DFT results

| crystal | symmetry | case | measured | theory | remark | result |
|---|---|---|---|---|---|---|
| NiCu5 | P4/mmm | +0.5% uniaxial strain along [100] | - | DFT (PBEsol) | - | calculated band gap E_g 0.0 eV |
| ordered Al0.5In0.5 | P4/mmm | under uniaxial strain of +4.5% in the [001] direction, other dimensions fixed | - | DFT (PBE) | - | mean NN distance 3.195 Å; shortest Al nearest-neighbour distance 3.195 Å; maximum first-shell bond length around aluminum 3.217 Å |
| Li3N | P6/mmm | ε_biax = -1.5% in the (10-10) plane | - | DFT (PBEsol) | - | E_strained − E_unstrained 2.711 meV/atom; direction-averaged in-plane stress σ_ip (positive for tension) -2.261 GPa |
| zinc-blende InAs | F-43m | ε_biax = -1% in the (001) plane | unstrained InAs (F-43m): volume = 27.79 Å³/atom (diffraction) | r2SCAN+D4 | - | mean atomic volume 28 Å³ per atom |
| TiSSe | P3m1 | - | - | rSCAN | - | average DOS within approximately ±0.2 eV of the Fermi level 0.182 states/eV per atom; ⟨v_F⟩ 3.567 10⁵ m/s |
| MoSnS4 | - | sheet | - | DFT (PBEsol) | - | electron work function 5.7 eV |
| GeO | P4/nmm | - | - | DFT-LDA | - | mean atomic volume 13 Å³ per atom |
| Y4AsO4Cl | C2/m | - | - | DFT (PBE) | - | m_e* 0.39 m0 |
| cubic Laves phase NaAu2 | - | - | a = 7.81 Å (Cu2Mg type (C15)) | DFT (PBEsol) | doubtful | mean NN distance 2.915 Å; lattice constant a 7.797 Å; average nearest-neighbor distance at the 6-coordinate Au site 2.757 Å |
| RbNaBi2F8 | P2/m | - | - | DFT (PBEsol) | - | heat of formation -2.5 eV per atom |
| ordered PtSe1.75Te0.25 | Cm | - | - | rev-vdW-DF2 | - | average DOS within approximately ±0.4 eV of the Fermi level 0.315 states/eV per atom |
| Zn2SnSiO6 | R3 | - | - | HSE06@PBE | - | calculated smallest direct gap 4.336 eV |
| Cd2V3O8 | C2/m | - | - | PBE+U | - | lattice constant a 11.07 Å; lattice constant b 6.192 Å; cell length c 4.994 Å; conventional unit cell angle β 109.9 ° |
| MoNiSi | F-43m | fixed NbNiSi cell | - | DFT (PBE) | - | net magnetization 0.5 μB per atom |
| HfTi2Nb3N6 | C2/m | - | - | DFT (PBEsol) | - | lattice constant a 13.40 Å; lattice constant b 3.064 Å; cell length c 6.178 Å; calculated density 8.568 g/cm³; mean NN distance 2.131 Å; conventional unit cell angle β 103.3 ° |
| ZrMoN2 | P-3m1 | - | - | DFT (PBEsol) | - | min. optical phonon freq. at Γ (imag. as negative) 179.6 cm^-1 |
| Hg4ZnS2Se3 | Imm2 | - | - | PET-OMat-S+D3(BJ) (machine-learned potential) | - | incompressibility 52 GPa |
| Sc2Ge2S5 | P-3m1 | - | - | rev-vdW-DF2 | - | mean atomic volume 21 Å³ per atom |
| YAlN2 | P4/mmm | - | - | SCAN | without LO-TO splitting | highest Γ-point phonon frequency 628 cm^-1 |
| La2NiZnO6 | R-3 | uniaxial strain ε = -1.5% along [0001] | - | DFT (PBEsol) | - | lattice constant a 5.524 Å; cell length c 12.82 Å; calculated density 7.320 g/cm³; mean NN distance 2.000 Å; shortest Ni nearest-neighbour distance 1.877 Å; maximum first-shell bond length around nickel 1.877 Å |
| ScInAl2O6 | R3 | -2% biaxial strain in the (11-20) plane | - | RPBE | - | mean atomic volume 10 Å³ per atom |
| wurtzite BeTe | - | uniaxial strain ε = +0.75% along [11-20] | - | DFT (PBEsol) | - | static k value 8 |
| B20 CoSi | P213 | ε_biax = +0.8% in the (111) plane | - | DFT (PBE) | - | mean atomic volume 11 Å³ per atom |
| BiSbTe3 | - | isolated sheet | - | PBE0@PBE | - | E_vac − E_CBM 4.1 eV |
| MoAs | I41md | fixed TaAs cell | - | DFT (PBEsol) | - | min. optical phonon freq. at Γ (imag. as negative) 113.5 cm^-1 |
| RbAlSiO4 | P63 | -1.5% uniaxial strain along [11-20] | - | DFT (PBE) | - | mean ε_trans 0.278 % |
| LuScInN3 | Imm2 | - | - | r2SCAN meta-GGA | - | calculated band gap E_g 1.7 eV |
| TiIrSi4 | R-3m | - | - | DFT (PBE) | - | heat of formation -0.4 eV per atom |
| Ta3SbO10 | Pm | - | - | DFT-LDA | - | m_e* 0.64 m0 |
| MoSe2 | - | isolated sheet | - | HSEsol | - | E_vac − E_CBM 3.7 eV |
| ordered Ta0.5Nb0.5C | P-6 | - | - | PET-MAD-S 1.6 (machine-learned potential) | - | min. optical phonon freq. at Γ (imag. as negative) 157.4 cm^-1 |
| GaSiGe2 | P2 | - | - | DFT-LDA | - | average nearest-neighbor distance at the 6-coordinate Ga site 2.640 Å |